Computed values

As measured, BiF3 (Fm-3m) has a volume of 12.10 Å³/atom (295 K, diffraction). When β-BiF3 is calculated with AFQMC on the volume (with the RPA's size correction and r2SCAN's curve), the equilibrium volume V0 from auxiliary-field QMC is 13.73 Å³ per atom.